Simulation summary

[HSE] orthorhombic calcium fluoride: calculated direct band gap = 10.02 eV; vs expt.: CaF2 (Fm-3m): smallest direct gap 12.1 eV (far-UV reflectance)
[r²SCAN] NbSbO4 (space group Cc): high-frequency dielectric constant = 5.60, wavenumber of the softest optical phonon = 72 cm-1, highest zone-centre vibrational frequency including the LO shift = 905 cm-1, largest principal refractive index = 2.40, largest principal value of Z*(Nb) = 8.46 e
[PBEsol, fully quasi-harmonic] CuZn (space group Pnma): direction-averaged CLTE (PBEsol, full QHA, T = 300 K) = 19.6 ppm/°C
[r2SCAN+rVV10] Na3AlAs2 (space group Ibam): density ρ = 2.88 g/cm3, decomposition energy (negative if stable) = -40 meV per atom, cohesive energy of the solid = 2.86 eV atom⁻¹; vs expt.: density 2.8 g/cm³ (orthorhombic, calculated from lattice parameters, X-ray)
[r2SCAN+rVV10] KTl4Se2I (space group I4/mcm): conduction-band density of states effective mass = 0.14 mₑ, minimum directional electron effective mass = 0.09 mₑ, electron effective mass in the heaviest direction = 0.19 mₑ, splitting between the lowest and next conduction bands at the conduction band minimum = 0.64 eV, hole density-of-states effective mass = 0.31 mₑ, hole effective mass in the lightest direction = 0.13 mₑ
[r²SCAN] Ca2OsH6 (space group Fm-3m): formation energy per atom = -0.71 eV atom⁻¹
[r2SCAN+D4] AlGeTe3 (space group P-31m): formation energy per atom = -0.30 eV atom⁻¹
[r²SCAN] SrCdNbN3 (space group Cc): density ρ = 5.45 g/cm3, decomposition energy (negative if stable) = 43 meV per atom, cohesive energy of the solid = 4.79 eV atom⁻¹
[r²SCAN] RuCu4Al7 (space group R-3m): mean atomic volume = 14.4 Å³/atom
[GGA-PBE] TaO2(ClO2) (space group P21): high-frequency dielectric constant = 3.87, min ω_opt(Γ) = 47 cm-1, highest zone-centre vibrational frequency including the LO shift = 909 cm-1, summed width of the hyperbolic frequency windows = 570 cm-1, wavenumber of the lowest infrared-active vibration = 49 cm-1
[vdW-DF3-opt2] CaGaBr3 (space group R-3): formation energy per atom = -1.47 eV atom⁻¹
[r2SCAN+rVV10] niobium oxytrifluoride (space group Cm): total magnetic moment per atom = 0.00 μB/atom
[r²SCAN] MnMoN2 (space group R3m): mh* along the heaviest direction = 1.45 mₑ, VB1–VB2 splitting at the VBM = 0.53 eV, smallest vertical gap to the next band up among states near the conduction band edge = 0.12 eV, minimum splitting between the top two valence bands near the VBM = 0.44 eV
[GGA-PBEsol] Mg5Hg3Sb (space group P6_3/mcm), wavelength: 300, thickness: 10: b* (yellowness/blueness) = 0.00, CIELAB chroma C*ab = 1, solar absorptivity of a planar surface = 17 %, luminous transmittance in daylight (10 nm film) = 18 %, energy width of the hyperbolic regime = 0.00 eV, reflectance contrast between polarisations at 300 nm = 7 points
[r²SCAN] SrCa3Bi4 (space group Pm-3m): density ρ = 6.02 g/cm3, decomposition energy (negative if stable) = 288 meV per atom, cohesive energy of the solid = 2.82 eV atom⁻¹, density of states at the Fermi level = 1.52 per eV per atom
[r2SCAN+rVV10] RhTe6Cl3 (space group R-3c): average electron effective mass = 0.96 mₑ
[a calculation of effective masses (r2SCAN on HSE06's structure, without spin-orbit coupling)] lanthanum titanium oxynitride (space group Ima2): average effective mass of holes = 0.77 mₑ, conduction-band density of states effective mass = 1.92 mₑ, minimum directional electron effective mass = 0.49 mₑ, electron effective mass in the heaviest direction = 3.97 mₑ, splitting between the lowest and next conduction bands at the conduction band minimum = 0.09 eV, hole density-of-states effective mass = 2.39 mₑ
[r2SCAN+rVV10] Tl2Sn2S3 (space group C2/c): calculated direct band gap = 1.09 eV
[HSE] Ca2HgP2 (space group Pmmn): formation energy per atom = -0.89 eV atom⁻¹
[r2SCAN+rVV10] Na2PbSe2 (space group P-3m1): density ρ = 5.08 g/cm3, decomposition energy (negative if stable) = 34 meV per atom, cohesive energy of the solid = 3.14 eV atom⁻¹
[linear response in r2SCAN] γ-titanium monohydride (space group P4_2/mmc): dimensionless e-ph coupling constant = 0.27
[r²SCAN] ordered Ba0.25Sr0.5Ca0.25 (space group P4/mmm): formation energy per atom = 0.03 eV atom⁻¹
[GGA-PBEsol] MgHgIn (space group P4mm): density ρ = 8.45 g/cm3, density of states at the Fermi level = 0.38 per eV per atom
[r2SCAN+rVV10 with independent particles and HSE06's gap, at long wavelengths] KGa2I3Br4 (space group P1), gap: HSE06, wavelength: 589, thickness: 500: independent-particle refractive index in the long-wavelength limit = 1.92, Δn(ω→0) in the IPA = 0.066